Computed values

| formula | space group | system | method | remark | result | lab value |
|---|---|---|---|---|---|---|
| SrAgBi | P63mc | - | LDA | without LO-TO splitting | highest Γ-point phonon frequency 146 1/cm | - |
| ZrPt2S5Se | P3m1 | - | rVV10 | - | Voigt–Reuss–Hill shear modulus 31.74 GPa; VRH Young's modulus 78.03 GPa; elastic tensor component C$_{11}$ 162.1 GPa; elastic tensor component C$_{12}$ 43.61 GPa; elastic tensor component C$_{13}$ 21.59 GPa | - |
| TiRuAl2 | P4/mmm | - | r2SCAN | - | volume per atom 15 Å3/atom | - |
| BaAlSiN$_{3}$ | P2$_{1}$ | - | HSE06 | - | lowest zone-center optical phonon frequency (negative if imaginary) 111.8 1/cm | - |
| CaRh$_{2}$C$_{2}$ | Fddd | - | PBEsol | - | E$_{f}$ 0.0 eV/atom | - |
| Co4HfV3 | Im-3m | - | r2SCAN-L | - | volume per atom 13 Å3/atom | - |
| Ti2TaSi2 | P4/mbm | - | SevenNet-0 (machine-learned potential) | - | lowest zone-center optical phonon frequency (negative if imaginary) 66.58 1/cm | - |
| B20 CoSi | P2$_{1}$3 | +1.2% uniaxial strain parallel to [110] | r2SCAN | - | strain energy 1.556 meV/atom; uniaxial stress (+ tensile, − compressive) 3.898 GPa | - |
| orthorhombic perovskite SrZrO$_{3}$ | Pnma | -1% isotropic strain within the (001) plane | r2SCAN+D3(BJ)-ATM+SOC | - | volume per atom 14 Å3/atom | unstrained SrZrO3 (Pnma): volume 13.79 Å³/atom (diffraction) |
| β-SrCN$_{2}$ | - | external pressure of 6 GPa | PET-OMat-S (machine-learned potential) | - | volume per atom 16 Å3/atom | SrCN2 (R-3m) at ambient pressure: volume 17.12 Å³/atom (293 K, diffraction) |
| NiAl$_{4}$Pb | P4/mmm | - | r2SCAN | - | lowest zone-center optical phonon frequency (negative if imaginary) 81.96 1/cm | - |
| Zr$_{2}$TiAu | P4/mmm | -1.6% isotropic strain within the (100) plane | PET-OMat-S (machine-learned potential) | - | strain energy 5.858 meV/atom; average of the two in-plane principal stresses (tension taken as positive) -2.898 GPa | - |